First-principles data

In2Ga2P3As in Pm, -0.75% biaxial strain in the (001) plane | r²SCAN | V/N 23.3 Å³/atom
BeP2 in P21/c | HSE06 | a 8.174 Å | length of lattice vector b 6.856 Å | lattice parameter c 7.049 Å | ρ 2.444 g/cc | mean distance to the closest neighbouring atom 2.142 Å | conventional-cell β 102.4 degrees [measured: BeP2 (phase not stated): density 2.49 g/cm³]
NbNi2Zn3 in P4/mmm | HISS | calculated bandgap 0.00 eV
C6H11F6N2P in P21/c | r2SCAN+rVV10 (remark: doubtful) | hole effective mass mh* harmonically averaged over directions 6.744 m0
Kr in Fm-3m | DSH | calculated minimum vertical band gap 12.43 eV [measured: Kr (solid, Fm-3m): band gap 11.61 eV]
ZrHf4Co in P4/mmm, -2.4% uniaxial strain along [001] | r²SCAN | ⟨ε⊥⟩ 0.790 %
ZnGa5 in Cmmm | PBEsol+D3(BJ) (remark: doubtful: it includes the strain energy of another functional's geometry) | enthalpy of formation 0.00 eV per atom
CF2OS in P21/c, -0.75% biaxial strain in the (010) plane | LDA | calculated bandgap 3.31 eV
rhombohedral BiFeO3 | PBEsol | magnetization M 0.00 μB/atom [measured: BiFeO3 (perovskite): saturation moment per atom 0.01 μB (in a saturating field, 5 K, weak ferromagnetism of canted antiferromagnet, epitaxial film, SQUID magnetometry)]
WNb3S4Se2Te2 in P3m1 | r2SCAN+D3(BJ) | V/N 21.4 Å³/atom
SrCa3MgIn3 in R3m, R3m order with 50% unlike pairs | r²SCAN | calculated bandgap 0.00 eV
Ga2BN3 in Imm2, at 2.5 GPa | PBEsol | calculated minimum vertical band gap 2.796 eV
PbCd3S3Se in R3m, at 2 GPa | HSE06 | V/N 27.6 Å³/atom
RbMnAs in P4/nmm | LDA (remark: doubtful: this method may have relaxed the cell to another structure than the given one) | D(E) averaged from about 0.2 eV below to about 0.2 eV above EF 0.539 states/eV per atom | maximum local spin moment 2.528 μ_B | magnetocrystalline anisotropy energy (positive for an easy axis) 0.126 meV/atom | MCA energy density (+ easy axis, − easy plane) 0.723 MJ/m³ | orbital moment m_orb of the most strongly magnetic element 0.022 μ_B [measured: ordered moment 4.05 μB (for Mn, at 10.6 K, by neutron diffraction)]
CBr4 in I-42m | SCAN+rVV10 | electron effective mass 1.13 m0
chalcopyrite LiInTe2 | PBEsol | minimum optical phonon frequency ω_min at the Γ point (imaginary modes negative) 38.30 cm-1 | average ε∞ 7.343 | zero-frequency electronic refractive index (directional average) 2.710
Bi4S2SeTe3 in Imm2 | HSE06 | D(E) averaged from about 0.2 eV below to about 0.2 eV above EF 0.296 states/eV per atom
Pd6PbSb in Cm | r²SCAN | enthalpy of formation -0.34 eV per atom
Ba2Os3O8 in C2/m | PBEsol | V/N 14.9 Å³/atom
Ac4SiGeI4 in P2/m, +1.2% biaxial strain in the (001) plane | rev-vdW-DF2 (remark: doubtful) | hole effective mass mh* harmonically averaged over directions 0.460 m0
ZrN in P-62m | SCAN (remark: doubtful: it includes the strain energy of another functional's geometry) | enthalpy of formation -1.69 eV per atom [measured: ZrN (Fm-3m): formation enthalpy -87 kcal/mol (298 K)]
SrCd2Au2Al2 in R-3m | HSE06 | enthalpy of formation -0.39 eV per atom
Ru2PtAl3 in P4/mmm, at 20 GPa | PBEsol+DMFT | largest persistent d-electron local moment in the paramagnet 0.058 μ_B | largest unscreened (instantaneous) d-shell local moment 1.321 μ_B | mass enhancement m*/m 1.083
MnCu2Sn in I4/mmm | MACE-MPA-0 (machine-learned potential) (remark: not the ground state) | V/N 15.1 Å³/atom [measured: MnCu2Sn (Fm-3m): volume 14.72 Å³/atom (diffraction)]